With RPBE, we obtain for NbVO5 (space group Cm) (-3.6% biaxial strain in the (001) plane, other dimensions held) a hole mass (harmonic mean over directions) of 2.011 m_e. With PBEsol, we obtain for Ni3Ag3Sn2 (space group #38) ((001) plane strained biaxially by -3%, remaining dimensions unchanged) a calculated band gap of 0.00 eV. With rev-vdW-DF2, we obtain for 2H-MoTe2 (space group P63/mmc) (-1% biaxial strain in the (0001) plane) a lowest optical phonon at the zone centre (negative if imaginary) of 24.69 cm⁻¹. With PBEsol, we obtain for TiMoC2 (space group #123) (constrained to the TiZrC2 lattice) a density of states within about 0.2 eV of the Fermi level of 0.490 states/eV per atom, a mean Fermi velocity of 5.428 10⁵ m/s, a shear modulus (Hill average) of 144.4 GPa, a Young's modulus (Hill average) of 336.9 GPa, an elastic constant C11 of 359.4 GPa and an elastic constant C12 of 70.01 GPa. Calculations on a 2D form of Mg3SnO4 with HSE06 (remark: doubtful) yield an electron affinity of 2.73 eV. With PBEsol, we obtain for CsKS (space group #216) (remark: without LO-TO splitting) a highest zone-center phonon of 144 cm-1. With PBEsol, we obtain for RbH8InN4 (space group #85) (+0.75% biaxial strain parallel to (001)) a volume of 11.3 Å³/atom. With HSEsol, we obtain for Cr4AlS8 (space group #216) (constrained to the Mo4AlS8 lattice) a largest spin moment on one atom of 2.979 μB. With PW91, we obtain for BaZnOSe (space group Pm) (-3% biaxial strain in the (001) plane) a hole mass (harmonic mean over directions) of 0.607 m_e. Calculations on MgZn2O3 (space group #156) (ordered P3m1 structure with 33% unlike-atom pairs) with r2SCAN yield a volume of 11.8 Å³/atom. With CHGNet 0.3.0 (machine-learned potential), we obtain for wurtzite indium antimonide a volume of 36.6 Å³/atom. Experiment gives InSb (F-43m) a volume of 34.12 Å³/atom (diffraction). With WC, we obtain for zinc-blende scandium nitride (space group #216) a transverse speed of sound in a polycrystal of 3.578 km/s and an elastic Debye temperature of 496.1 K. In experiments on ScN (Fm-3m), the Debye temperature is 721 K.